Calculated properties

Y2SeSF2 [P2/c], 2 + 2 superlattice; PBEsol (remark: doubtful); hole effective mass m$_{h}$* harmonically averaged over directions: 0.961 m_e
C$_{2}$Gd$_{2}$Ir$_{3}$Rh$_{3}$ [R$\bar{3}$m, #166], periodic 2/2 multilayer; r2SCAN (remark: doubtful: it includes the strain energy of another functional's geometry); ΔE$_{f}$: -0.38 eV atom⁻¹
AgAuC2O6 [R32], 2 + 2 superlattice; MS-B86bl (remark: doubtful: it includes the strain energy of another functional's geometry); ΔE$_{f}$: -0.54 eV atom⁻¹
CaMgN$_{3}$P [Cm, #8], periodic 1/1 multilayer; r2SCAN+rVV10 (remark: doubtful: it includes the strain energy of another functional's geometry); ΔE$_{f}$: -1.20 eV atom⁻¹
CaMg2S3 [P-3m1]; SCAN; electron effective mass m*: 0.49 m_e
C$_{3}$CdMg [P2/m, #10], periodic 1/1 multilayer; HSE06; calculated energy band gap: 0.65 eV
Mo2RuPtSi2 [No. 26], superlattice, 1/1 stacking; r2SCAN; calculated density: 10.64 g/cm3; mean nearest-neighbour distance: 2.416 Å; unit cell dimension a: 3.859 Å; b: 7.127 Å; lattice constant c: 6.174 Å; Ru–neighbour distance averaged over the 4 closest atoms: 2.377 Å
Co$_{2}$NiPdSi$_{4}$ [P1, #1], periodic 1/1 multilayer; LAK; DOS within ~0.4 eV of E$_{F}$: 0.350 states/eV per atom
Bi$_{2}$GeHf$_{3}$Zr$_{3}$ [P3, #143], periodic 2/2 multilayer; PET-MAD-S 1.6 (machine-learned potential); G$_{Hill}$: 42.45 GPa; VRH Young's modulus: 112.5 GPa; Poisson's ratio from the Hill-averaged bulk and shear moduli: 0.325; longitudinal sound velocity v$_{l}$ (polycrystalline): 3.917 km/s; aggregate shear-wave velocity V$_{S}$: 1.996 km/s; elastic Debye temperature θ$_{D}$: 235.8 K
ordered Hf$_{0.5}$Ti$_{0.5}$S$_{2}$ [P$\bar{3}$m1, #164], periodic 2/2 multilayer; rVV10 (remark: doubtful: the gap is so narrow that the bands may be inverted); hole effective mass m$_{h}$* harmonically averaged over directions: 0.678 m_e
CaCu2O3 [Pmmn]; LDA; DOS within ~0.4 eV of E$_{F}$: 0.280 states/eV per atom
HSe$_{2}$V, nanosheet, parallel bilayer, Se-on-V stacking; HSE06+D3; unit cell dimension a: 3.207 Å; thickness t measured between outermost atomic centres: 10.03 Å; interlayer separation d (center to center): 6.701 Å
Sr2Mg2BiSb [P4/nmm], 2 + 2 superlattice; PET-OMat-S (machine-learned potential); G$_{Hill}$: 21.48 GPa; VRH Young's modulus: 53.74 GPa; Poisson's ratio from the Hill-averaged bulk and shear moduli: 0.251; longitudinal sound velocity v$_{l}$ (polycrystalline): 3.603 km/s; aggregate shear-wave velocity V$_{S}$: 2.078 km/s; elastic Debye temperature θ$_{D}$: 219.0 K
A15 Nb$_{3}$Sb; PBEsol; DOS within ~0.4 eV of E$_{F}$: 0.744 states/eV per atom
Cd$_{3}$Ir$_{3}$Nb$_{2}$ [R$\bar{3}$m, #166], periodic 2/2 multilayer; PET-OMat-S (machine-learned potential); ΔE$_{f}$: -0.06 eV atom⁻¹
BrClH$_{2}$O$_{2}$Pb$_{2}$ [P3m1, #156]; SCAN; onset energy of strong light absorption (abs. coeff. 10/μm): 3.837 eV; optical reflectivity at a wavelength of 589 nm: 14.92 %; refractive index at a wavelength of 589 nm: 2.259; imaginary part of the refractive index at 589 nm: 0.000; refractive index at a wavelength of 193 nm: 1.866; imaginary part of the refractive index at 193 nm: 1.576
ordered SrGe$_{0.25}$Si$_{0.75}$ [Pmm2, #25]; PBEsol; average volume per atom: 27.0 Å³ per atom
Bi$_{2}$CuIn$_{4}$NiPd$_{2}$ [P3m1, #156], periodic 1/1 multilayer; MACE-MPA-0 (machine-learned potential); average volume per atom: 21.5 Å³ per atom
AuGaHf [F$\bar{4}$3m, #216]; r2SCAN; hole effective mass m$_{h}$* harmonically averaged over directions: 0.681 m_e; G$_{Hill}$: 59.09 GPa; VRH Young's modulus: 155.2 GPa; C11: 190.1 GPa; C12: 113.0 GPa; C44: 78.64 GPa
AgAuBi$_{2}$CuIn [Pm, #6], periodic 2/2 multilayer; r2SCAN; average volume per atom: 23.8 Å³ per atom
Cu$_{2}$HgS$_{4}$Sb [I$\bar{4}$2m, #121]; PET-MAD-S 1.6 (machine-learned potential); C11: 78.84 GPa; C12: 58.53 GPa; C13: 58.61 GPa; C33: 82.08 GPa; C44: 0.03 GPa
ordered InSe$_{0.5}$S$_{0.5}$ [Pmn2$_{1}$, #31], periodic 2/2 multilayer; r2SCAN; electron effective mass m*: 0.30 m_e
Mg2HgAs2 [P3m1]; PBEsol; average volume per atom: 21.5 Å³ per atom
BiCd$_{2}$In$_{2}$SbSe$_{2}$ [Pm, #6], periodic 2/2 multilayer; HSE12s; calculated energy band gap: 0.00 eV
orthorhombic PdSn; optB88-vdW; calculated energy band gap: 0.00 eV; vs lab value: band gap 0 eV (B31, a metal, no gap)
MoWB [P4/mbm], 1 + 1 superlattice; HSE06; calculated energy band gap: 0.00 eV
RuSb [Pnma, #62]; r2SCAN; ΔE$_{f}$: -0.16 eV atom⁻¹
Ag$_{2}$Au$_{2}$Pd [Pmmm, #47], periodic 1/1 multilayer; r2SCAN; Ag–neighbour distance averaged over the 12 closest atoms: 2.878 Å
Cl$_{2}$Fe, nanosheet, untwisted bilayer, Cl over a subsurface Cl site of the other layer; r2SCAN+rVV10; DOS within ~0.2 eV of E$_{F}$: 0.720 states/eV per atom; spin polarization near E$_{F}$: -100 %; largest local magnetic moment (spin contribution): 3.610 μ_B; bilayer E$_{bind}$ per unit area: 0.213 J/m2
GeIr$_{4}$Sc$_{2}$Sn [P4/mmm, #123], periodic 1/1 multilayer; PBEsol; DOS within ~0.4 eV of E$_{F}$: 0.255 states/eV per atom; G$_{Hill}$: 94.44 GPa; VRH Young's modulus: 246.5 GPa; Poisson's ratio from the Hill-averaged bulk and shear moduli: 0.305; longitudinal sound velocity v$_{l}$ (polycrystalline): 4.909 km/s; aggregate shear-wave velocity V$_{S}$: 2.599 km/s
zinc-blende GaN [F-43m]; PET-MAD-S 1.6 (machine-learned potential); empirical Vickers hardness estimate: 16.64 GPa; longitudinal sound velocity v$_{l}$ (polycrystalline): 7.418 km/s; aggregate shear-wave velocity V$_{S}$: 4.246 km/s; elastic Debye temperature θ$_{D}$: 624.6 K; vs lab value: Knoop hardness 1830 kgf/mm², or 17.95 GPa (zincblende); GaN (P63mc): longitudinal speed of sound 7.799 km/s (single crystal, average of measured single-crystal elastic constants), transverse speed of sound 4.44 km/s (from the single-crystal elastic constants), Debye temperature 600 K (298 K)
IrO$_{4}$Ru [P2$_{1}$, #4], periodic 2/2 multilayer; PBEsol; DOS within ~0.4 eV of E$_{F}$: 0.543 states/eV per atom